Computed values

When intermetallic Co₂FeGa [Fm-3m, No. 225] is calculated with r2SCAN, the net spin moment is 1.29 μB per atom. In experiments on it, the saturation moment per atom is 1.292 μB.
When Sr₂Rh₅B₄ (strontium rhodium boride) [Fmmm, No. 69] is calculated with r2SCAN, the net spin moment is 0.00 μB per atom.
We ran r2SCAN on Tm₄S₃ (thulium sulfide) [Cmmm, No. 65] (remark: 4f moments left out) and found that its net spin moment is 0.00 μB per atom.
We ran r2SCAN on intermetallic GdMgSn [I4/mmm, No. 139] and found that its net spin moment is 0.00 μB per atom.
We ran r2SCAN on intermetallic VW [Cmmm, No. 65] and found that its net spin moment is 0.00 μB per atom.
We ran r2SCAN on Ca₂In₂O₅ (calcium indium oxide) [Pnma, No. 62] and found that its net spin moment is 0.00 μB per atom.
When intermetallic Hf₃Tc₂In [P4/mmm, No. 123] is calculated with r2SCAN, the net spin moment is 0.00 μB per atom.
When intermetallic PdSn₄ [Ccce, No. 68] is calculated with optB86b-vdW, the net spin moment is 0.00 μB per atom.